With revPBE+D3(BJ), we obtain for Sn₂GeSiO₈ in P2/m, monoclinic (+4.5% biaxial strain in the (001) plane) a volume of 11.0 Å3/atom.
Calculations on ordered AlP₀.₅Sb₀.₅ in P3m1, trigonal with HSE yield a theoretical electronic band gap of 0.92 eV.
Calculations on δ-VN with GGA-PBE yield an elastic stiffness coefficient c44 of 129.8 GPa, a VRH Poisson's ratio of 0.280, a polycrystalline longitudinal sound velocity of 9.293 km/s, a shear sound speed (polycrystalline) of 5.134 km/s and a θD^el of 826.7 K. In experiments on it, the Debye temperature is 527 K (NaCl type, 298 K, diffraction, X-ray Debye-Waller factors). In experiments on VN (Fm-3m), the Poisson's ratio is 0.256 (film, VRH average of measured elastic constants). In experiments on VN (cubic, Fm-3m), the C44 is 132 GPa (epitaxial single-crystal film on MgO(001), 2.6 um thick, SAW velocity directional variation).
With PET-OMat-S (machine-learned potential), we obtain for ordered HgS₀.₆Te₀.₄ in I4̄m2, tetragonal a minimum optical phonon frequency ω_min at the Γ point (imaginary modes negative) of 16.44 cm-1.
With SevenNet-l3i5 (machine-learned potential), we obtain for AgTa₄ in I4/mmm, tetragonal (remark: doubtful: it relaxed to a cell whose proportions differ from the given one's by over 8%) a GH of 29.91 GPa, an isotropic Young's modulus in the Voigt–Reuss–Hill (VRH) scheme of 85.45 GPa, an elastic stiffness coefficient c11 of 219.4 GPa, an elastic stiffness coefficient c12 of 180.9 GPa, an elastic stiffness coefficient c13 of 196.0 GPa and an elastic stiffness coefficient c33 of 211.9 GPa.
With PBE+U, we obtain for Au₂Ni₆Eu₃ in Im3̄m, cubic a heat of formation of -0.17 eV per atom.
With GGA-PBE, we obtain for Ta₂NbV₂C₅ in Cm, monoclinic an average DOS within approximately ±0.2 eV of the Fermi level of 0.368 states/eV per atom.
Calculations on In₂BeP₂S in P6̄m2, hexagonal (on the lattice of BeLu2P2S) with DFT-LDA yield a theoretical electronic band gap of 0.00 eV.